Within PET-OMAD-S (machine-learned potential), Au4Ag (C2/m) is found to have a G$_{H}$ of 25.54 GPa and a VRH Young's modulus of 72.42 GPa. cadmium aluminum selenide (CdAl$_{2}$Se$_{4}$) (Fd$\bar{3}$m, #227) was studied in r2SCAN, where its G$_{H}$ equals 29.06 GPa, its VRH Young's modulus equals 76.83 GPa, its elastic stiffness coefficient c$_{11}$ equals 90.57 GPa, its elastic stiffness coefficient c$_{12}$ equals 62.60 GPa and its elastic stiffness coefficient c$_{44}$ equals 47.20 GPa. HgZnSeTe (R3m, #160) was studied in PBEsol (remark: doubtful), where its G$_{H}$ equals 15.14 GPa, its VRH Young's modulus equals 41.14 GPa, its elastic stiffness coefficient c$_{11}$ equals 66.83 GPa, its elastic stiffness coefficient c$_{12}$ equals 38.26 GPa, its elastic stiffness coefficient c$_{13}$ equals 34.87 GPa and its elastic stiffness coefficient c$_{33}$ equals 88.17 GPa. Within MACE-MPA-0 (machine-learned potential), Li$_{7}$Mn$_{4}$IrO$_{12}$ (C2, #5) is found to have a G$_{H}$ of 50.63 GPa, a VRH Young's modulus of 131.4 GPa, a Poisson's ratio (Voigt–Reuss–Hill average) of 0.297, a longitudinal sound velocity v$_{l}$ (polycrystalline) of 6.051 km s⁻¹, a polycrystalline shear wave velocity of 3.248 km s⁻¹ and a Debye temperature from elastic wave velocities of 511.5 K. Within PET-MAD-S 1.6 (machine-learned potential), Sr$_{2}$Y$_{2}$CP$_{2}$ (P$\bar{6}$m2, #187) is found to have a G$_{H}$ of 23.70 GPa, a VRH Young's modulus of 62.20 GPa, an elastic stiffness coefficient c$_{11}$ of 98.42 GPa, an elastic stiffness coefficient c$_{12}$ of 56.15 GPa, an elastic stiffness coefficient c$_{13}$ of 25.02 GPa and an elastic stiffness coefficient c$_{33}$ of 93.29 GPa. Within GFN1-xTB (tight binding), Al3PAs2 (P63mc) is found to have a G$_{H}$ of 31.00 GPa, a VRH Young's modulus of 80.76 GPa, an elastic stiffness coefficient c$_{11}$ of 113.4 GPa, an elastic stiffness coefficient c$_{12}$ of 52.40 GPa, an elastic stiffness coefficient c$_{13}$ of 36.11 GPa and an elastic stiffness coefficient c$_{33}$ of 137.2 GPa. Sc3In2N5 (R-3m) was studied in MACE-MPA-0 (machine-learned potential), where its G$_{H}$ equals 106.3 GPa, its VRH Young's modulus equals 265.1 GPa, its elastic stiffness coefficient c$_{11}$ equals 365.9 GPa, its elastic stiffness coefficient c$_{12}$ equals 116.1 GPa, its elastic stiffness coefficient c$_{13}$ equals 81.68 GPa and its elastic stiffness coefficient c$_{33}$ equals 295.9 GPa. Within PET-OMat-S+D3(BJ) (machine-learned potential), Ga$_{6}$Se$_{5}$S (Cm, #8) is found to have a G$_{H}$ of 18.66 GPa, a VRH Young's modulus of 46.66 GPa and a Poisson's ratio (Voigt–Reuss–Hill average) of 0.250. Within PET-OMat-S (machine-learned potential), zinc silicon nitride (ZnSiN$_{2}$) (R$\bar{3}$m, #166) (on the lattice of ZnGeN2) is found to have a G$_{H}$ of 40.22 GPa, a VRH Young's modulus of 109.1 GPa, an elastic stiffness coefficient c$_{11}$ of 278.2 GPa, an elastic stiffness coefficient c$_{12}$ of 90.29 GPa, an elastic stiffness coefficient c$_{13}$ of 18.10 GPa and an elastic stiffness coefficient c$_{33}$ of 328.1 GPa. Within PBEsol, Cd3SSe2 (P-3m1) is found to have a G$_{H}$ of 32.17 GPa, a VRH Young's modulus of 84.46 GPa, an elastic stiffness coefficient c$_{11}$ of 114.8 GPa, an elastic stiffness coefficient c$_{12}$ of 54.05 GPa, an elastic stiffness coefficient c$_{13}$ of 56.75 GPa and an elastic stiffness coefficient c$_{33}$ of 112.3 GPa. Measurements on Si2N2O (Cmc21) find a shear modulus of 100 GPa (ceramic, extrapolated to zero porosity, MgO additive, ultrasonic phase comparison), a Young's modulus of 222 GPa (ceramic, hot pressed with 5 wt% MgO, 99% dense) and a Poisson's ratio of 0.2 (ceramic, hot-pressed). Within PBEsol, Si2N2O (Imm2) is found to have a G$_{H}$ of 86.66 GPa, a VRH Young's modulus of 207.7 GPa, a Poisson's ratio (Voigt–Reuss–Hill average) of 0.198, a longitudinal sound velocity v$_{l}$ (polycrystalline) of 9.147 km s⁻¹ and a polycrystalline shear wave velocity of 5.611 km s⁻¹. In$_{2}$PAs (Ima2, #46) was studied in GFN1-xTB (tight binding), where its G$_{H}$ equals 18.07 GPa, its VRH Young's modulus equals 49.26 GPa, its ω$_{max}$(Γ) of the simulation cell equals 328.7 cm^-1, its energy relative to the R3m ordering equals -2.199 meV atom⁻¹, its Poisson's ratio (Voigt–Reuss–Hill average) equals 0.363 and its empirical-model Hv equals 2.729 GPa. Within PET-OMat-S (machine-learned potential), Ta2TiVO8 (Imm2) is found to have a G$_{H}$ of 85.20 GPa and a VRH Young's modulus of 223.0 GPa. Within PET-OMat-S (machine-learned potential), CoRuSi$_{2}$ (P4/mmm, #123) is found to have a G$_{H}$ of 91.92 GPa, a VRH Young's modulus of 242.4 GPa, an elastic stiffness coefficient c$_{11}$ of 349.5 GPa, an elastic stiffness coefficient c$_{12}$ of 171.3 GPa, an elastic stiffness coefficient c$_{13}$ of 147.3 GPa and an elastic stiffness coefficient c$_{33}$ of 374.1 GPa. Within PET-OMat-S (machine-learned potential), Ti2MoWFe8 (P3m1) is found to have a G$_{H}$ of 77.27 GPa, a VRH Young's modulus of 196.9 GPa, an elastic stiffness coefficient c$_{11}$ of 252.6 GPa, an elastic stiffness coefficient c$_{12}$ of 80.47 GPa, an elastic stiffness coefficient c$_{13}$ of 93.49 GPa and an elastic stiffness coefficient c$_{33}$ of 268.9 GPa. Within LDA, NaAuTe (P4/nmm, #129) is found to have a G$_{H}$ of 8.20 GPa, a VRH Young's modulus of 23.06 GPa, an elastic stiffness coefficient c$_{11}$ of 76.09 GPa, an elastic stiffness coefficient c$_{12}$ of 12.50 GPa, an elastic stiffness coefficient c$_{13}$ of 32.34 GPa and an elastic stiffness coefficient c$_{33}$ of 63.61 GPa. PtCoSi$_{2}$ (Pmn2$_{1}$, #31) was studied in PET-OMat-S (machine-learned potential), where its G$_{H}$ equals 81.15 GPa, its VRH Young's modulus equals 211.9 GPa, its Poisson's ratio (Voigt–Reuss–Hill average) equals 0.306, its longitudinal sound velocity v$_{l}$ (polycrystalline) equals 5.536 km s⁻¹, its polycrystalline shear wave velocity equals 2.928 km s⁻¹ and its Debye temperature from elastic wave velocities equals 408.2 K. In experiments on S (Fddd), the Young's modulus is 19.5 GPa. In experiments on S (orthorhombic, Fddd), the shear modulus is 5.3 GPa (single crystal, 298 K, isotropic average). sulfur (S) (P3$_{1}$21, #152) was studied in PBE+D4, where its G$_{H}$ equals 11.21 GPa, its VRH Young's modulus equals 28.27 GPa, its elastic stiffness coefficient c$_{11}$ equals 18.21 GPa, its elastic stiffness coefficient c$_{12}$ equals 6.72 GPa and its elastic stiffness coefficient c$_{13}$ equals 15.62 GPa. B$_{2}$NP (R3m, #160) was studied in PET-MAD-S 1.6 (machine-learned potential), where its G$_{H}$ equals 163.3 GPa, its VRH Young's modulus equals 395.3 GPa, its elastic stiffness coefficient c$_{11}$ equals 388.3 GPa, its elastic stiffness coefficient c$_{12}$ equals 134.8 GPa, its elastic stiffness coefficient c$_{13}$ equals 99.87 GPa and its elastic stiffness coefficient c$_{33}$ equals 631.1 GPa. Pt3IrGeSi3 (Pm) was studied in MACE-MPA-0 (machine-learned potential), where its G$_{H}$ equals 70.74 GPa and its VRH Young's modulus equals 189.4 GPa. Ga4TeSe2S (P3m1) was studied in PET-OMat-S+D3(BJ) (machine-learned potential), where its G$_{H}$ equals 17.81 GPa, its VRH Young's modulus equals 42.85 GPa, its elastic stiffness coefficient c$_{11}$ equals 86.63 GPa, its elastic stiffness coefficient c$_{12}$ equals 23.40 GPa, its elastic stiffness coefficient c$_{13}$ equals 8.60 GPa and its elastic stiffness coefficient c$_{33}$ equals 19.77 GPa. Within CHGNet 0.3.0 (machine-learned potential), V$_{3}$GeS$_{4}$O (P$\bar{6}$m2, #187) is found to have a G$_{H}$ of 33.12 GPa, a VRH Young's modulus of 87.86 GPa, an elastic stiffness coefficient c$_{11}$ of 92.68 GPa, an elastic stiffness coefficient c$_{12}$ of 58.62 GPa, an elastic stiffness coefficient c$_{13}$ of 70.46 GPa and an elastic stiffness coefficient c$_{33}$ of 254.7 GPa. In experiments on CuCl (F-43m), the shear modulus is 8.78 GPa (zincblende, Hill average from single-crystal stiffnesses, ultrasonic pulse), the Young's modulus is 24.8 GPa, the C11 is 47 GPa (sphalerite, 300 K), the C12 is 36.3 GPa (sphalerite) and the C44 is 13.6 GPa (single crystal, 300 K). zinc-blende CuCl (F-43m) was studied in PW91, where its G$_{H}$ equals 10.52 GPa, its VRH Young's modulus equals 29.50 GPa, its elastic stiffness coefficient c$_{11}$ equals 57.98 GPa, its elastic stiffness coefficient c$_{12}$ equals 46.13 GPa and its elastic stiffness coefficient c$_{44}$ equals 15.44 GPa. Ti$_{3}$V$_{3}$GeSi$_{2}$ (P$\bar{6}$2m, #189) was studied in PET-OMat-S (machine-learned potential), where its G$_{H}$ equals 70.02 GPa, its VRH Young's modulus equals 182.8 GPa, its elastic stiffness coefficient c$_{11}$ equals 258.9 GPa, its elastic stiffness coefficient c$_{12}$ equals 114.9 GPa, its elastic stiffness coefficient c$_{13}$ equals 124.0 GPa and its elastic stiffness coefficient c$_{33}$ equals 183.0 GPa. Within MACE-MPA-0+D3(BJ) (machine-learned potential), SnSi3O8 (C2) is found to have a G$_{H}$ of 23.93 GPa and a VRH Young's modulus of 44.90 GPa. Cs2S (Fm-3m) was studied in PET-OMat-S (machine-learned potential), where its G$_{H}$ equals 5.88 GPa, its VRH Young's modulus equals 15.35 GPa, its elastic stiffness coefficient c$_{11}$ equals 25.71 GPa, its elastic stiffness coefficient c$_{12}$ equals 6.91 GPa and its elastic stiffness coefficient c$_{44}$ equals 4.25 GPa. TaHfWC$_{3}$ (Imm2, #44) was studied in MACE-MPA-0 (machine-learned potential), where its G$_{H}$ equals 198.7 GPa, its VRH Young's modulus equals 501.7 GPa, its Poisson's ratio (Voigt–Reuss–Hill average) equals 0.263, its longitudinal sound velocity v$_{l}$ (polycrystalline) equals 6.593 km s⁻¹, its polycrystalline shear wave velocity equals 3.740 km s⁻¹ and its Debye temperature from elastic wave velocities equals 551.9 K. Measurements on InN (P63mc) find a Vickers hardness of 11.2 GPa. zincblende indium nitride was studied in PBE+D3(BJ), where its G$_{H}$ equals 51.30 GPa, its VRH Young's modulus equals 135.8 GPa, its total energy per atom referenced to the wurtzite (B4) structure equals 9.48 meV atom⁻¹, its Poisson's ratio (Voigt–Reuss–Hill average) equals 0.323, its empirical-model Hv equals 7.746 GPa and its longitudinal sound velocity v$_{l}$ (polycrystalline) equals 5.381 km s⁻¹. NaLiY$_{2}$S$_{4}$ (P$\bar{1}$, #2) (P-1 order) was studied in MACE-MPA-0+D3(BJ) (machine-learned potential), where its G$_{H}$ equals 34.69 GPa, its VRH Young's modulus equals 85.60 GPa, its ω$_{max}$(Γ) of the simulation cell equals 318.4 cm^-1, its energy relative to the C2/m ordering equals 18.91 meV atom⁻¹, its Poisson's ratio (Voigt–Reuss–Hill average) equals 0.234 and its longitudinal sound velocity v$_{l}$ (polycrystalline) equals 5.434 km s⁻¹. HfSSe (P3m1, #156) was studied in PBE+D3(BJ), where its G$_{H}$ equals 27.57 GPa, its VRH Young's modulus equals 66.67 GPa, its elastic stiffness coefficient c$_{11}$ equals 132.7 GPa, its elastic stiffness coefficient c$_{12}$ equals 25.67 GPa and its elastic stiffness coefficient c$_{13}$ equals 8.64 GPa. Within MACE-MPA-0 (machine-learned potential), Zr$_{3}$Co$_{3}$Ge$_{2}$Si (P$\bar{6}$, #174) is found to have a G$_{H}$ of 80.41 GPa, a VRH Young's modulus of 208.0 GPa, an elastic stiffness coefficient c$_{11}$ of 242.3 GPa, an elastic stiffness coefficient c$_{12}$ of 112.0 GPa, an elastic stiffness coefficient c$_{13}$ of 139.2 GPa and an elastic stiffness coefficient c$_{33}$ of 250.7 GPa. InGaSb$_{2}$ (Ima2, #46) was studied in SevenNet-0 (machine-learned potential), where its G$_{H}$ equals 12.97 GPa, its VRH Young's modulus equals 34.78 GPa, its ω$_{max}$(Γ) of the simulation cell equals 170.8 cm^-1, its energy relative to the P$\bar{4}$m2 ordering equals 1.765 meV atom⁻¹, its Poisson's ratio (Voigt–Reuss–Hill average) equals 0.341 and its empirical-model Hv equals 1.958 GPa.